Mg3Te2S (space group Cc)
functional: r2SCAN meta-GGA
volume: 29.6 Å³/atom

BaLaCd2Zn2 (space group P-3m1)
functional: optB88-vdW
volume: 27.8 Å³/atom

HfPdCuGa2 (space group I-4m2)
functional: r2SCAN meta-GGA
volume: 15.9 Å³/atom

Co4CuAgAl2 (space group Cmmm)
functional: DFT (PBEsol)
volume: 12.0 Å³/atom

TiIrAgGa (space group F-43m)
functional: MACE-MPA-0 (machine-learned potential)
volume: 15.5 Å³/atom

Zr2NbAu (space group P4/mmm)
functional: SCAN
volume: 19.6 Å³/atom

NaSnAs (space group P6_3mc)
functional: r2SCAN+rVV10
volume: 26.8 Å³/atom

Mg3S2Se (space group Immm)
functional: SevenNet-0 (machine-learned potential)
volume: 18.9 Å³/atom

ordered Si0.5Ge0.375Sn0.125 (space group P3m1)
functional: vdW-DF2
volume: 25.1 Å³/atom

BaSr3Ga4In4 (space group Pm)
functional: HSE06 hybrid DFT
volume: 27.5 Å³/atom

Ga3Al2P4Bi (space group R3m)
functional: HSE06 hybrid DFT
volume: 22.4 Å³/atom

Rb2GeF2Cl4 (space group I4/mmm)
functional: SevenNet-l3i5 (machine-learned potential)
volume: 26.7 Å³/atom

CaZn2SiAs (space group I4mm)
functional: PET-OMat-S (machine-learned potential)
volume: 19.8 Å³/atom

Ti4Cr (space group I4/m)
functional: r2SCAN meta-GGA
volume: 16.0 Å³/atom

InAl4N4Sb (space group R3m)
functional: r2SCAN meta-GGA
volume: 14.6 Å³/atom

CdZn2S2Se (space group Imm2)
functional: r2SCAN meta-GGA
volume: 22.3 Å³/atom

RhPt2Sn (space group P4/mmm)
functional: MACE-MPA-0 (machine-learned potential)
volume: 16.2 Å³/atom

CaCu2In (space group Fm-3m)
functional: DFT (PBEsol)
volume: 17.9 Å³/atom

BaSrAg2Ga2 (space group P-3m1)
functional: r2SCAN meta-GGA
volume: 27.6 Å³/atom

BaGaH5 (space group P2_1)
functional: MACE-MPA-0+D3(BJ) (machine-learned potential)
volume: 13.8 Å³/atom

Ta3MoW2B6 (space group C2)
functional: r2SCAN meta-GGA
volume: 10.8 Å³/atom

SrInSnH (space group P3m1)
functional: DFT-LDA
volume: 23.0 Å³/atom

NaZnAs (space group P6_3/mmc)
functional: DFT (PBEsol)
volume: 21.6 Å³/atom

Mg5SSeTe3 (space group R3m), +1.6% uniaxial strain along [0001]
functional: PET-MAD-S 1.6+D3(BJ) (machine-learned potential)
volume: 29.4 Å³/atom

Sr3AlO (space group Pm-3m)
functional: DFT (PBEsol)
volume: 26.7 Å³/atom

CsI (space group Fm-3m)
functional: DFT (PBEsol)
volume: 55.9 Å³/atom
measured: CsI (Pm-3m): volume = 47.62 Å³/atom (diffraction)

Al2SSe2 (space group Cc), +1% biaxial strain in the (010) plane
functional: DFT-LDA
volume: 23.2 Å³/atom

Mn2FePb (space group P4/mmm)
functional: HSE06 hybrid DFT
remark: doubtful
volume: 18.3 Å³/atom

PtSn2 (space group Pnnm)
functional: OFR2
volume: 22.9 Å³/atom
measured: PtSn2 (Fm-3m): volume = 22.19 Å³/atom (diffraction)

Cd4SSe2Te (space group R3m), -1% biaxial strain in the (10-10) plane
functional: Stillinger-Weber (force field)
volume: 28.0 Å³/atom

TiAu4 (space group I4/m)
functional: AM05
volume: 16.4 Å³/atom

Se2PtS6 (space group C2/m)
functional: HSE06+D3(BJ)
volume: 19.7 Å³/atom